## orthorhombic Cs3RbOI2 [Immm, No. 71], on the lattice of Cs3RbOBr2
DSH results
calculated energy band gap: 3.8 eV

## tetragonal NbIr [P4/mmm, No. 123], +1% uniaxial strain along [001]
PBEsol results
remark: doubtful: two programs disagree under PBEsol
index of refraction n for 589 nm light: 4.159
extinction coefficient at 589 nm: 3.358

## rock salt SrO [Fm-3m, No. 225], +1% biaxial strain in the (110) plane
SCAN results
strain-induced change in total energy: 1.876 meV per atom
average of the two in-plane principal stresses (tension taken as positive): 1.909 GPa

## rhombohedral CsHgAs3O6 [R3, No. 146]
r2SCAN results
hole eff. mass (directional harmonic avg.): 0.932 m_0

## RuGe [P6/mmm], on the lattice of FeGe
PET-OMat-S (machine-learned potential) results
elastic tensor component C44: 73.27 GPa
VRH Poisson's ratio: 0.415
polycrystalline longitudinal sound velocity: 6.472 km s⁻¹
transverse elastic wave velocity in the polycrystal: 2.472 km s⁻¹
Debye temperature derived from elastic moduli: 343.1 K

## tetragonal Pd5PbAs [P4/mmm, No. 123]
PBEsol results
volume per atom: 16 Å³/atom

## monoclinic GdY3Lu4O12 [Pm, No. 6]
PBEsol results
net magnetization: 0.3 μ_B/atom

## cubic TiMnFePt [F-43m, No. 216]
rVV10 results
lowest optical-branch frequency at the BZ center (negative for an imaginary mode): 172.6 cm⁻¹

## orthorhombic Mn3CdO4 [Pmmm, No. 47]
PBEsol+SOC results
remark: not the ground state
density of states within about 0.2 eV of the Fermi energy: 0.244 states/eV per atom
maximum local spin moment: 4.463 μ_B
maximum absolute local orbital moment: 0.001 μ_B

## orthorhombic Nb2Ni [Fmmm, No. 69], Fmmm order
r2SCAN results
lattice parameter a: 3.557 angstrom
cell length b: 4.191 angstrom
lattice constant c: 12.38 angstrom
mass per unit volume: 8.796 g/cm^3
mean nearest-neighbour (NN) spacing: 2.609 angstrom

## tetragonal V2CrRh9 [P4/mmm, No. 123], on the lattice of V2CrCo9
HSE06 results
density of states within about 0.4 eV of the Fermi energy: 0.395 states/eV per atom
spin polarization near EF: 21.47 %
maximum local spin moment: 2.190 μ_B

## Cu2Sn2PBi3 [C2]
PET-MAD-S 1.6 (machine-learned potential) results
volume per atom: 29 Å³/atom

## RaCd2P2 [P-3m1]
TM results
conduction-band effective mass: 0.09 m_0

## tetragonal Ru4Zn3Sn [I4/mmm, No. 139]
HSE06 results
heat of formation: 0.0 eV per atom

## rhombohedral C6H18Cr2N12 [R-3, No. 148], +0.8% uniaxial strain along [1-100]
HSE06 results
calculated energy band gap: 4.7 eV

## trigonal Rh4NiPt5 [P3m1, No. 156], on the lattice of Rh4NiCu5
HSE06 results
remark: doubtful
net magnetization: 0.9 μ_B/atom

## triclinic Y3CuS6 [P-1, No. 2]
MACE-MPA-0 (machine-learned potential) results
remark: without LO-TO splitting
maximum zone-center phonon frequency (no LO-TO splitting): 339 cm⁻¹

## cubic NaNbO3 [Pm-3m, No. 221], at 8 GPa
r2SCAN+D3(BJ) results
volume per atom: 12 Å³/atom
experiment: NaNbO3 (Pm-3m) at ambient pressure: volume 12.24 Å³/atom (diffraction)

## K2Pd [P6/mmm]
PET-OMAD-S (machine-learned potential) results
heat of formation: 0.3 eV per atom

## orthorhombic Pd4NiAgSn2 [Pmmm, No. 47]
HISS results
density of states within about 0.2 eV of the Fermi energy: 0.307 states/eV per atom

## monoclinic Cu6Si2O7 [C2/m, No. 12]
r2SCAN results
conduction-band effective mass: 1.02 m_0

## UCo2Ni2Sn [Imm2]
PBEsol results
heat of formation: -0.2 eV per atom

## cubic Cr3Ge [Fm-3m, No. 225]
PBEsol results
remark: doubtful
Debye temperature derived from elastic moduli: 425.1 K

## monoclinic Ge5S7 [C2/m, No. 12]
r2SCAN results
mass per unit volume: 3.846 g/cm^3
mean nearest-neighbour (NN) spacing: 2.413 angstrom
lattice parameter a: 12.27 angstrom
cell length b: 3.543 angstrom
lattice constant c: 11.93 angstrom
β (conventional cell): 101.9 °